Calculated properties

Co2Zr2TaN5 (P-3m1, No. 164) by DFT (r2SCAN) → density 7.08 g/cm³, cohesive energy 6.27 eV/atom, states at Fermi level 0.13 per eV per atom
HfPt3In5 (P3m1, No. 156), temperature: melting, phases: both by ab initio molecular dynamics (r²SCAN, at a learned potential's melting point) → volume of the crystal at the calculated melting point, by ab initio dynamics 22.60 Å³ per atom
Fe3O4 (P21/m) by r²SCAN+U → volume 11 Å³ per atom [experimental value: Fe3O4 (Fd-3m): volume 10.58 Å³/atom (diffraction)]
Ge3N4 (P-3m1) by DFT (r2SCAN) → volume 11 Å³ per atom
Ba5Fe8Ru2As10 (I4/m, No. 87) by DFT (r2SCAN) → volume 21 Å³ per atom
ordered Ga0.5Al1.5O3 (P-3m1, No. 164) by DFT (r2SCAN) → calculated least direct gap 3.49 eV [experimental value: Ga0.5Al1.5O3 (alloy, R-3c): band gap 7.88 eV (film, XPS energy-loss onset)]
Ti6CuGa (P4/mmm) by DFT (r2SCAN) → volume 16 Å³ per atom
Mn4PdPt3 (I4/mmm, No. 139), (112) surface by r²SCAN+rVV10 → surface energy 2.4 J/m²
SrCaLu2O5 (P21/m, No. 11) by DFT (r2SCAN) → formation energy -3.5 eV per atom
V3Mn3C4 (C2/m, No. 12), (001) surface by DFT (r2SCAN) → surface energy 1.4 J/m²
Ba2VO4 (P21/c) by r²SCAN+U → density 5.33 g/cm³, energy above competing phases -8 meV/atom
Cr2SnSe5 (Pnna, No. 52) by r²SCAN+rVV10 → largest atomic moment 2.84 μB, magnetisation 0.00 T, lead of parallel spins over the best other order -29.8 meV per magnetic atom
bismuth disulfide (BiS2) (C2/m, No. 12) by a learned potential, on a structure that the potential relaxed and DFT didn't → volume by a learned potential, on a structure that it relaxed and DFT didn't 23.69 Å³ per atom, formation energy by a learned potential, on a structure that it relaxed and DFT didn't -0.248 eV per atom, energy above rivals by a learned potential, on a structure that it relaxed and DFT didn't 10 meV per atom
Sc2Be3C3 (P63/mmc), (0001) surface by r²SCAN+rVV10 → surface energy 2.0 J/m²
LaLuTe3 (Pnma, No. 62) by r²SCAN+rVV10 → density 7.20 g/cm³, energy above competing phases 32 meV/atom, cohesive energy 4.96 eV/atom
LiInSe2 (R-3m) by hybrid DFT (HSE06) → calculated least direct gap 1.89 eV, density 5.39 g/cm³, energy above competing phases 91 meV/atom [experimental value: LiInSe2 (Pna21): band gap 2.8 eV (295 K, optical absorption); LiInSe2 (orthorhombic, Pna21): density 4.47 g/cm³]